Computed values

Task: estimate the AM05 result for C14 zirconium dialuminide (#194).
Answer: V/N 17.3 Å^3/atom

Task: estimate the PET-OMATPES (a learned potential that was trained on r²SCAN), at its own relaxed structure and not DFT's result for tetragonal dimanganese antimonide.
Answer: V/N 18.5 Å^3/atom
When it is measured, the volume is 18.17 Å³/atom (diffraction).

Q: What does PET-OMATPES (a learned potential that was trained on r²SCAN), at its own relaxed structure and not DFT's give for zinc arsenide (#137)?
A: The V/N is 20.4 Å^3/atom.
Measurements on Zn3As2 (P42/nmc) find a volume of 20.33 Å³/atom (diffraction).

Task: estimate the LDA result for GdRu2 (P63/mmc).
Answer: V/N 16.9 Å^3/atom

Q: What does optB88-vdW give for lacunar spinel GaSe$_8$V$_4$ (#216)?
A: The V/N is 20.6 Å^3/atom.
When it is measured, the volume is 20.02 Å³/atom (diffraction).

Q: What does rev-vdW-DF2 give for potassium triniobate (#63)?
A: The V/N is 15.2 Å^3/atom.
When KNb3O8 (Cmcm) is measured, the volume is 14.91 Å³/atom (diffraction).

Q: What does LAK give for yttrium chloride (#12)?
A: The V/N is 30.8 Å^3/atom.
In the lab, YCl3 (C2/m) shows a volume of 31.05 Å³/atom (diffraction).

Q: What does PBE+D3 give for marcasite-type ruthenium diphosphide?
A: The V/N is 14.3 Å^3/atom.
Experiment gives RuP2 (Pnnm) a volume of 14.42 Å³/atom (diffraction).

Task: estimate the BLYP result for A15 trichromium silicide.
Answer: V/N 11.9 Å^3/atom
In the lab, it shows a volume of 11.81 Å³/atom (diffraction).

Task: estimate the optB86b-vdW result for orthorhombic Ag$_8$S$_6$Si (remark: it relaxed far from the starting structure).
Answer: V/N 19.5 Å^3/atom
When it is measured, the volume is 19.59 Å³/atom (diffraction).

Task: estimate the BLYP result for Cs2Hg6S7 (P42nm).
Answer: V/N 31.9 Å^3/atom
When Cs2Hg6S7 (P42nm) is measured, the volume is 27.62 Å³/atom (215 K, diffraction).

Task: estimate the LDA result for CeAl2 (Fd-3m).
Answer: V/N 19.8 Å^3/atom
When it is measured, the volume is 21.74 Å³/atom (diffraction).

Task: estimate the RPBE result for orthorhombic LaFeO3 (Pnma).
Answer: V/N 12.8 Å^3/atom
Measurements on it find a volume of 12.14 Å³/atom (275 K, diffraction).

Task: estimate the HSE06+D3 result for 2H-tungsten diselenide.
Answer: V/N 18.9 Å^3/atom
When it is measured, the volume is 20.15 Å³/atom (diffraction).

Q: What does LDA give for Fe2Ge3 (P-4c2)?
A: The V/N is 12.9 Å^3/atom.

Task: estimate the vdW-DF2 result for CaO$_3$Pt (#63).
Answer: V/N 12.5 Å^3/atom
Measurements on CaO3Pt (Cmcm) find a volume of 11.40 Å³/atom (diffraction).

Q: What does vdW-DF-cx give for palladium ditelluride (#164)?
A: The V/N is 24.1 Å^3/atom.
Experimentally, PdTe2 (P-3m1) has a volume of 23.90 Å³/atom (113 K, diffraction).

Task: estimate the MS2 result for Ni3Sn4 (C2/m).
Answer: V/N 17.8 Å^3/atom
In experiments on Ni3Sn4 (C2/m), the volume is 17.86 Å³/atom (diffraction).

Task: estimate the OFR2 result for Ag (Fm-3m).
Answer: V/N 16.8 Å^3/atom
In the lab, it shows a volume of 17.06 Å³/atom (diffraction).

Task: estimate the HSE06 result for Mg2Si (Fm-3m).
Answer: V/N 21.2 Å^3/atom
As measured, it has a volume of 21.22 Å³/atom (diffraction).

Task: estimate the PBE result for calcium dialuminate (#15).
Answer: V/N 12.8 Å^3/atom
Measurements on it find a volume of 12.40 Å³/atom (diffraction).

Task: estimate the vdW-DF3-opt2 result for Sr3Cu2Sc2O5S2 (I4/mmm).
Answer: V/N 15.2 Å^3/atom
Experimentally, Sr3Cu2Sc2O5S2 (I4/mmm) has a volume of 15.42 Å³/atom (diffraction).

Q: What does HSEsol give for NaO$_4$V$_2$ (#15)?
A: The V/N is 11.5 Å^3/atom.
Experimentally, NaO4V2 (C2/c) has a volume of 11.58 Å³/atom (293 K, diffraction).

Q: What does B3LYP give for B2 IrLu?
A: The V/N is 19.4 Å^3/atom.
Measurements on IrLu (Pm-3m) find a volume of 18.46 Å³/atom (diffraction).

Q: What does revPBE give for Na2CdGe2S6 (Cc) (remark: it relaxed far from the starting structure)?
A: The V/N is 28.6 Å^3/atom.
In experiments on it, the volume is 23.93 Å³/atom (293 K, diffraction).

Q: What does RPBE give for rubidium (#229)?
A: The V/N is 100.5 Å^3/atom.
Experiment gives it a volume of 88.37 Å³/atom (77 K, diffraction).

Task: estimate the r²SCAN+rVV10 result for Eu$_2$Ge$_2$OS$_6$Zn (#113).
Answer: V/N 22.1 Å^3/atom

Task: estimate the vdW-DF-cx result for KBaB5O9 (P21/c).
Answer: V/N 12.3 Å^3/atom
In the lab, it shows a volume of 12.29 Å³/atom (296 K, diffraction).

Task: estimate the HSEsol result for Ba$_3$O$_{15}$Sr$_2$Ti$_5$ (#12).
Answer: V/N 12.0 Å^3/atom

Task: estimate the HSE06 result for lanthanum hexaboride (#221).
Answer: V/N 10.1 Å^3/atom
As measured, LaB6 (Pm-3m) has a volume of 10.26 Å³/atom (diffraction).

Q: What does r²SCAN0 give for BiGdPd (#216)?
A: The V/N is 25.1 Å^3/atom.

Q: What does revPBE give for cesium chromate (#62)?
A: The V/N is 24.6 Å^3/atom.
In experiments on it, the volume is 20.71 Å³/atom (diffraction).